Computed values

ordered CoSi0.25Ge0.75 (No. 146) (+1% biaxial epitaxial strain on (0001), i.e. {111} referred to the cubic parent cell) was studied in PBE, where its cell parameter a equals 6.568 angstrom and its c-axis length equals 7.845 angstrom.
Within PBE, Ge3Si (P3m1) is found to have a cell parameter a of 4.014 angstrom and a c-axis length of 13.17 angstrom.
Within r2SCAN, C substituting for N (site 3 of 6) in GaAlN2 (P1) (1 in 12) is found to have a cell parameter a of 3.170 angstrom, a b lattice parameter of 5.126 angstrom, a c-axis length of 8.339 angstrom, an average nearest-neighbor distance at the 4-coordinate dopant site of 1.972 angstrom and a ΔV_atom/V_atom of 1.460 %.
C substituting for N (site 1 of 3) in Al4N3P (Pm) (under +1.5% of biaxial strain in the (001) plane (on the ordered crystal's own axes), 1 in 12) was studied in PBE, where its cell parameter a equals 5.407 angstrom, its b lattice parameter equals 3.349 angstrom, its c-axis length equals 5.786 angstrom, its average nearest-neighbor distance at the 4-coordinate dopant site equals 1.972 angstrom and its ΔV_atom/V_atom equals 0.945 %.
Within PBE, InGaAl2N4 (I-4) is found to have a cell parameter a of 4.606 angstrom and a c-axis length of 9.126 angstrom.
ordered NbAs0.5P0.5 (No. 44) was studied in r2SCAN, where its cell parameter a equals 3.377 angstrom, its b lattice parameter equals 3.419 angstrom and its c-axis length equals 11.62 angstrom.
Within r2SCAN, ordered In0.8Ga0.2P (No. 8) is found to have a cell parameter a of 7.125 angstrom, a b lattice parameter of 4.114 angstrom and a c-axis length of 16.99 angstrom.
Within PBEsol, Zr at the Nb position in R-niobia (No. 12) (substitution level 1/8) is found to have a cell parameter a of 13.03 angstrom, a b lattice parameter of 3.845 angstrom, a c-axis length of 3.922 angstrom, an average nearest-neighbor distance at the 6-coordinate dopant site of 2.081 angstrom and a ΔV_atom/V_atom of 1.180 %.
Experimentally, Al4Sr (I4/mmm) has a = 4.463 Å (BaAl4 type). Within PBEsol, Al4Sr (No. 139) is found to have a cell parameter a of 4.412 angstrom and a c-axis length of 11.19 angstrom.
Hg at the Ga position (site 2 of 3) in ordered In0.25Ga0.75Te0.5Se0.5 (No. 156) (substitution level 1/12) was studied in PBE+D3(BJ), where its cell parameter a equals 4.020 angstrom, its c-axis length equals 16.15 angstrom, its average nearest-neighbor distance at the 4-coordinate dopant site equals 2.667 angstrom and its ΔV_atom/V_atom equals -0.193 %.
A sheet of BiSbSeTe2 was studied in PBEsol, where its cell parameter a equals 4.200 angstrom, its b lattice parameter equals 7.290 angstrom and its vertical distance between the top and bottom atoms equals 7.154 angstrom.
Within PBEsol, NiCo2Si6 (No. 164) is found to have a cell parameter a of 3.761 angstrom, a c-axis length of 9.257 angstrom, a density ρ of 5.054 g/cm³, a mean nearest-neighbour (NN) spacing of 2.285 angstrom and a minimum distance between any two atoms of 2.266 angstrom.
In at the Zn position (site 3 of 3) in Zn6Te5Se (No. 157) (5.56% In-doped) was studied in r2SCAN, where its cell parameter a equals 7.429 angstrom, its c-axis length equals 7.078 angstrom and its ΔV_atom/V_atom equals 2.433 %.
P at the O position (3-fold site) in Mg2C2O3Se3 (No. 5) (substitution level 1/9) was studied in PBE, where its cell parameter a equals 8.818 angstrom, its b lattice parameter equals 7.709 angstrom, its c-axis length equals 6.407 angstrom, its average nearest-neighbor distance at the doped site equals 1.696 angstrom and its ΔV_atom/V_atom equals 5.420 %.
Within PBE, Cd at the Ga position (site 2 of 2) in Al2GaN3 (No. 156) (substitution level 1/8) is found to have a cell parameter a of 3.166 angstrom, a c-axis length of 15.45 angstrom, an average nearest-neighbor distance at the 4-coordinate dopant site of 2.163 angstrom and a ΔV_atom/V_atom of 1.520 %.
ordered Zr0.5Ti0.5S2 (No. 65) was studied in PBEsol, where its cell parameter a equals 8.405 angstrom, its b lattice parameter equals 8.466 angstrom, its c-axis length equals 3.509 angstrom, its density ρ equals 3.556 g/cm³, its mean nearest-neighbour (NN) spacing equals 2.426 angstrom and its avg. distance from S to its 3 NNs equals 2.466 angstrom.
Within PBEsol, Mn at the Mo position (site 2 of 2) in Mo3TiN4 (No. 187) (substitution level 1/12) is found to have a cell parameter a of 2.824 angstrom, a c-axis length of 11.17 angstrom, an average nearest-neighbor distance at the 6-coordinate dopant site of 2.166 angstrom and a ΔV_atom/V_atom of -0.726 %.
Hf at the Y position in hexagonal Laves phase Os2Y (8.33% Hf-doped) was studied in r2SCAN, where its cell parameter a equals 5.261 angstrom, its c-axis length equals 8.896 angstrom, its average nearest-neighbor distance at the 16-coordinate dopant site equals 3.121 angstrom and its ΔV_atom/V_atom equals -0.622 %.
Fe at the Ni position in NiBaS2 (No. 129) (12.5% Fe-doped) was studied in PBEsol, where its cell parameter a equals 4.351 angstrom, its c-axis length equals 8.782 angstrom, its average nearest-neighbor distance at the 5-coordinate dopant site equals 2.279 angstrom and its ΔV_atom/V_atom equals 0.316 %.
Within PBE, N substituting for O (next to 1 Li and 1 W) in Li2CuW2O8 (P-1) (6.25% N) is found to have a cell parameter a of 5.152 angstrom, a b lattice parameter of 5.425 angstrom, a c-axis length of 5.919 angstrom, an average nearest-neighbor distance at the 2-coordinate dopant site of 1.947 angstrom and a ΔV_atom/V_atom of -0.123 %.
A (100) thin film of ordered Mg0.8Zn0.2O (t_film ≈ 9 Å, surface ∥ parent {211}_cubic) was studied in PBEsol, where its cell parameter a equals 2.989 angstrom, its b lattice parameter equals 7.312 angstrom, its mean nearest-neighbour (NN) spacing equals 1.965 angstrom and its vertical distance between the top and bottom atoms equals 7.699 angstrom.
Ta at the Mo position in ordered W0.5Mo0.5Te2 (No. 164) (substitution level 1/6) was studied in rev-vdW-DF2, where its cell parameter a equals 3.549 angstrom, its c-axis length equals 28.06 angstrom, its average nearest-neighbor distance at the 6-coordinate dopant site equals 2.776 angstrom and its ΔV_atom/V_atom equals 0.356 %.
As measured, AuNaTe (P63/mmc) has a = 4.567, c = 8.483 Å (diffraction). AuNaTe (No. 194) was studied in PBEsol, where its cell parameter a equals 4.631 angstrom and its c-axis length equals 8.403 angstrom.
Within r2SCAN, SnSi11 (No. 8) is found to have a cell parameter a of 20.33 angstrom, a b lattice parameter of 3.909 angstrom, a c-axis length of 6.780 angstrom and an angle β between the conventional lattice vectors a and c of 109.4 °.